Calculated properties

Calculations on In3O [P-3m1] with r2SCAN meta-GGA yield a volume of 21.2 Å³ per atom.
Calculations on GeIn2S [I-42d] with HSE06 hybrid DFT yield a volume of 27.9 Å³ per atom.
With r2SCAN meta-GGA, we obtain for CsHgSbTe3 [P21/m] a volume of 40.0 Å³ per atom.
With r2SCAN meta-GGA, we obtain for C2Mg2ScTi4 [R-3m] a volume of 16.3 Å³ per atom.
With r2SCAN meta-GGA, we obtain for TaB [Pnma] a volume of 11.2 Å³ per atom. Measurements on TaB (Cmcm) find a volume of 11.21 Å³/atom (diffraction).
With r²SCAN+rVV10, we obtain for B3KS5 [P1] a volume of 20.1 Å³ per atom.
Calculations on MoN2Sc [P63/mmc] with r2SCAN meta-GGA yield a volume of 10.4 Å³ per atom.
Calculations on KMn3 [P63/mmc] with r2SCAN meta-GGA yield a volume of 28.7 Å³ per atom.
Calculations on B3BeTi2 [P6/mmm] with r2SCAN meta-GGA yield a volume of 9.1 Å³ per atom.
With r²SCAN+rVV10, we obtain for CaGa2Si2As2 [P-3m1] a volume of 21.8 Å³ per atom.
Calculations on B3C3Na2 [P63/mcm] with r2SCAN meta-GGA yield a volume of 10.5 Å³ per atom.
With r²SCAN+D4, we obtain for ScHf2C2 [P-3m1] a volume of 15.1 Å³ per atom.